First-principles data

Formula & Space group & Case & Method & Result & observed \\
\hline
AlGaN2 & P-6m2 & - & PBE+D3(BJ) & density 3.429 g/cm^3; mean nearest-neighbor separation 1.824 Å; lattice parameter a 3.160 Å; Ga-site bond length averaged over the 3 nearest neighbours 1.824 Å & - \\
B2 iron rhodium & - & biaxial ε∥ = -3%, (001) plane & DFT-PBEsol & density 10.26 g/cm^3; mean nearest-neighbor separation 2.559 Å; shortest center-to-vertex distance in the Rh coordination polyhedron 2.559 Å; maximum distance from Rh to its first-shell neighbors 2.559 Å; out-of-plane strain normal to (001) 4.840 % & - \\
Hg₅ZnS₅Se & P2 & - & DFT-PBEsol & density 7.276 g/cm^3; mean nearest-neighbor separation 2.466 Å; lattice parameter a 5.823 Å; unit cell dimension b 5.839 Å; unit cell dimension c 9.247 Å; lattice angle β of the conventional cell 108.3 ° & - \\
Li2TaNbSe6 & R3 & - & DFT-PBEsol & density 5.907 g/cm^3; mean nearest-neighbor separation 2.484 Å; lattice parameter a 6.537 Å; unit cell dimension c 34.71 Å; Se-site bond length averaged over the 4 nearest neighbours 2.621 Å & - \\
ZrHfO₄ & I4̄m2 & - & DFT-PBE & density 6.428 g/cm^3; mean nearest-neighbor separation 2.075 Å; lattice parameter a 4.018 Å; unit cell dimension c 10.68 Å; Hf-site bond length averaged over the 6 nearest neighbours 2.091 Å & - \\
Ca₂HfSnO₆ & Amm2 & - & DFT-PBE & density 5.638 g/cm^3; mean nearest-neighbor separation 2.114 Å; lattice parameter a 4.088 Å; unit cell dimension b 8.152 Å; unit cell dimension c 8.368 Å; Hf-site bond length averaged over the 5 nearest neighbours 2.046 Å & - \\
γ-iron orthosilicate & Fd3̄m & biaxial ε∥ = -3%, (001) plane & DFT-PBE & density 4.969 g/cm^3; mean nearest-neighbor separation 1.771 Å; shortest center-to-vertex distance in the Si coordination polyhedron 1.650 Å; maximum distance from Si to its first-shell neighbors 1.650 Å; out-of-plane strain normal to (001) 3.000 % & unstrained Fe2SiO4 (γ, Fd-3m): density = 4.848 g/cm³ (298 K) \\
palladium ditelluride & Pa3̄ & - & DFT-PBE & density 8.022 g/cm^3; mean nearest-neighbor separation 2.767 Å; lattice parameter a 6.690 Å; Te-site bond length averaged over the 4 nearest neighbours 2.820 Å & PdTe2 (Cd(OH)2 (C6) type, P-3m1): density = 8.3 g/cm³ (single crystal, X-ray density) \\
antimony & R3̄m & initial symmetry P21/m & PBE+D3(BJ) & density 7.054 g/cm^3; mean nearest-neighbor separation 3.060 Å; lattice parameter a 4.315 Å; unit cell dimension c 5.332 Å; shortest distance between antimony and a neighbouring atom 3.060 Å & Sb (α, R-3m): density = 6.68 g/cm³ \\
GeHfO4 & P312 & - & DFT-r2SCAN & density 3.477 g/cm^3; mean nearest-neighbor separation 1.780 Å; lattice parameter a 5.987 Å; unit cell dimension c 9.698 Å; Hf-site bond length averaged over the 4 nearest neighbours 1.926 Å & - \\
MgZnSn₂O₆ & R3 & - & DFT-PBEsol & density 6.161 g/cm^3; mean nearest-neighbor separation 2.038 Å; lattice parameter a 5.294 Å; unit cell dimension c 14.10 Å; Sn-site bond length averaged over the 6 nearest neighbours 2.089 Å & - \\
In₂GaTlTe₆ & P6̄m2 & - & DFT-PBEsol & density 6.208 g/cm^3; mean nearest-neighbor separation 2.862 Å; lattice parameter a 4.673 Å; unit cell dimension c 17.95 Å; Tl-site bond length averaged over the 5 nearest neighbours 2.899 Å & - \\
brizziite (sodium antimonate) & - & - & DFT-PBE & density 4.703 g/cm^3; mean nearest-neighbor separation 2.081 Å; lattice parameter a 5.385 Å; unit cell dimension c 16.26 Å; Na-site bond length averaged over the 3 nearest neighbours 2.346 Å & density = 4.82 g/cm³ (brizziite, specific gravity), a = 5.301, c = 15.932 Å (X-ray diffraction) \\
BaSrHfZrO₆ & Pmmm & - & DFT-PBE & density 6.697 g/cm^3; mean nearest-neighbor separation 2.258 Å; lattice parameter a 4.182 Å; unit cell dimension b 5.916 Å; unit cell dimension c 5.919 Å; Zr-site bond length averaged over the 5 nearest neighbours 2.098 Å & - \\
Na2LaLuS4 & C2/m & - & DFT-PBE & density 4.243 g/cm^3; mean nearest-neighbor separation 2.781 Å; lattice parameter a 13.54 Å; unit cell dimension b 4.056 Å; unit cell dimension c 7.062 Å; lattice angle β of the conventional cell 99.87 ° & - \\
Cu₂MgSiO₄ & P3̄m1 & - & DFT-PBEsol & density 4.781 g/cm^3; mean nearest-neighbor separation 1.838 Å; lattice parameter a 2.916 Å; unit cell dimension c 11.48 Å; Mg-site bond length averaged over the 6 nearest neighbours 2.018 Å & - \\